{"formula": "Pb3Ge8Si3", "sg": "Cm, monoclinic", "xc": "r2SCAN", "remark": "doubtful: it includes the strain energy of another functional's geometry", "energy of formation [eV per atom]": 0.2}
{"formula": "ordered AlP0.75As0.25", "sg": "I-42m, tetragonal", "case": "germanium incorporated on the arsenic sublattice (Ge_As), (001)-oriented, in-plane biaxial strain of -0.5%, 1 of 4 sites doped", "xc": "PBEsol", "remark": "doubtful", "net spin moment of the cell [μB]": 0.330, "largest spin moment on one atom [μB]": 0.083}
{"formula": "CuTaO3", "sg": "Cmcm, orthorhombic", "case": "neutral oxygen-site vacancy (V_O) (3-fold site), 30-atom simulation cell", "xc": "PBE", "mean outward shift of the defect site's first shell of neighbours [Å]": -0.744, "largest shift of a host atom [Å]": 1.536}
{"formula": "Sn3ZnO4", "sg": "Pmm2, orthorhombic", "xc": "r²SCAN+D3(BJ)", "energy of formation [eV per atom]": -1.3}
{"formula": "OsRuAs4", "sg": "P2/m, monoclinic", "case": "neutral arsenic-site vacancy (V_As) (next to 1 As, 1 Os and 2 Ru), 24-atom cell, chemical potentials of the pure elements", "xc": "SevenNet-0 (machine-learned potential)", "defect formation energy [eV]": 2.0}
{"formula": "GeSi5", "sg": "P3m1, trigonal", "xc": "optB88-vdW", "remark": "doubtful: it includes the strain energy of another functional's geometry", "energy of formation [eV per atom]": 0.0}
{"formula": "rhombohedral perovskite BiAlO3", "xc": "SevenNet-l3i5 (machine-learned potential)", "volume [Å³ per atom]": 11}
{"formula": "W2C", "sg": "Pbcn", "case": "(001) surface, 10.4 Å film", "xc": "r2SCAN", "work function [eV]": 4.0, "experimental value": "W2C (phase not stated): work function 3.8 eV"}
{"formula": "rhombohedral Bi2Se3", "sg": "R-3m", "xc": "PBE+D3(BJ)", "volume [Å³ per atom]": 28, "experimental value": "volume 28.38 Å³/atom (diffraction)"}
{"formula": "Ruddlesden-Popper barium orthoplumbate", "sg": "I4/mmm, tetragonal", "case": "fluorine incorporated on the oxygen sublattice (F_O) (2-fold site), 25% F doping", "xc": "r2SCAN", "calculated gap between filled and empty levels [eV]": 0.000}
{"formula": "B1 zirconium(III) nitride", "xc": "PBEsol", "energy of formation [eV per atom]": -2.0, "experimental value": "formation enthalpy -88 kcal/mol, or -1.91 eV/atom (rock-salt, 298 K)"}
{"formula": "B2 iron monoaluminide", "case": "(110) slab, 8.3 Å thick", "xc": "r2SCAN", "remark": "doubtful: it includes the strain energy of another functional's geometry", "surface energy [J/m²]": 1.5}
{"formula": "VAu4", "sg": "I4/m", "case": "(110) surface, 13.8 Å film", "xc": "rSCAN", "work function [eV]": 4.9}
{"formula": "MoGeSi", "sg": "I4mm", "case": "(110) surface, 6.9 Å film", "xc": "BLYP", "remark": "doubtful: it includes the strain energy of another functional's geometry", "surface energy [J/m²]": 1.2}
{"formula": "VNbSe4", "sg": "P21/c, monoclinic", "xc": "PBEsol", "energy of formation [eV per atom]": -0.7}
{"formula": "Y2H6P3F3", "sg": "P321", "case": "neutral H vacancy, 42-atom cell", "xc": "PBE", "net spin moment of the cell [μB]": 1}
{"formula": "Sn4GeC3", "sg": "P-43m, cubic", "xc": "r2SCAN", "volume [Å³ per atom]": 19}
{"formula": "GeCSi6", "sg": "Pm", "xc": "PBEsol", "density of states within about 0.4 eV of the Fermi level [states/eV per atom]": 0.098}
{"formula": "indium metal", "case": "(111) slab, around 10 angstroms thick, outermost indium swapped out for magnesium", "xc": "r2SCAN", "work function [eV]": 4.1}
{"formula": "ordered Hf0.5Zr0.5S2", "sg": "C2/m, monoclinic", "case": "two-dimensional crystal, thickness 1 layer", "xc": "PBE0@PBE", "electron affinity [eV]": 4.5}
{"formula": "Mo3SSe5", "sg": "Cm", "xc": "HSE06@PBE", "calculated smallest direct gap [eV]": 1.934}
{"formula": "Ir4NiPd3Ge3Si5", "sg": "Pm, monoclinic", "xc": "PET-OMat-S (machine-learned potential)", "shear modulus (Hill average) [GPa]": 68.51, "Young's modulus (Hill average) [GPa]": 180.4, "highest zone-centre vibration of the computed cell [cm⁻¹]": 396.5, "energy of mixing from Ir4Ni4Ge3Si5 and Ir4Pd4Ge3Si5 in the Pm structure [meV/atom]": 8.262}
{"formula": "C49 titanium disilicide", "case": "(001) slab, 5.3 Å thick", "xc": "PW91", "remark": "doubtful: it includes the strain energy of another functional's geometry", "surface energy [J/m²]": 1.6}
{"formula": "CuI", "sg": "P3m1", "case": "sheet, 1 layer", "xc": "PET-OMAD-S+D3(BJ) (machine-learned potential)", "cleavage energy [J/m²]": 0.5}
{"formula": "AgAl", "case": "(11-20) film, about 9 Å thick, with In for the outermost Al", "xc": "PBE+D3(BJ)", "remark": "doubtful", "density of states within about 0.2 eV of the Fermi level [states/eV per atom]": 0.264}
{"formula": "PtPdSi", "sg": "C2/m, monoclinic", "case": "(010) slab, 3.9 Å thick", "xc": "PBEsol", "density of states within about 0.2 eV of the Fermi level [states/eV per atom]": 0.479}
{"formula": "ordered In0.75Ga0.25Se0.75S0.25", "case": "lead incorporated on the indium sublattice (Pb_In) (next to 1 In, 1 S and 2 Se) in a sheet, 8.33% Pb doping", "xc": "vdW-DF-cx", "work function [eV]": 5.0}
{"formula": "TiIrO4", "sg": "Cmmm, orthorhombic", "xc": "PBE", "density of states within about 0.4 eV of the Fermi level [states/eV per atom]": 0.383}
{"formula": "Li2NbBiO6", "sg": "R3, rhombohedral", "xc": "MACE-MPA-0 (machine-learned potential)", "shear modulus (Hill average) [GPa]": 29.24, "Young's modulus (Hill average) [GPa]": 77.63, "highest zone-centre vibration of the computed cell [cm⁻¹]": 675.0, "Poisson's ratio (Hill average)": 0.328, "longitudinal speed of sound in a polycrystal [km/s]": 4.555, "transverse speed of sound in a polycrystal [km/s]": 2.307}
{"formula": "Zn4SO3", "sg": "Pm-3m, cubic", "xc": "PBEsol", "remark": "doubtful: the cell and its end members may not have kept one structure", "energy of mixing from ZnO and ZnS in the Fm-3m structure [meV/atom]": 182.9}
{"formula": "Si3C2Ge", "sg": "Imm2", "case": "N substituting for C, 25% N", "xc": "PBEsol", "lattice constant a [Å]": 3.028, "lattice constant b [Å]": 10.90, "lattice constant c [Å]": 4.723, "mean distance from the doped site to its 4 nearest neighbours [Å]": 1.978, "change in volume per atom [%]": -0.327}
{"formula": "Ga2AlP3", "sg": "Imm2", "case": "S substituting for P (next to 1 Al and 3 Ga), 6.67% S", "xc": "r2SCAN", "lattice constant a [Å]": 3.863, "lattice constant b [Å]": 11.60, "lattice constant c [Å]": 5.432, "mean distance from the doped site to its 4 nearest neighbours [Å]": 2.446, "change in volume per atom [%]": -0.211}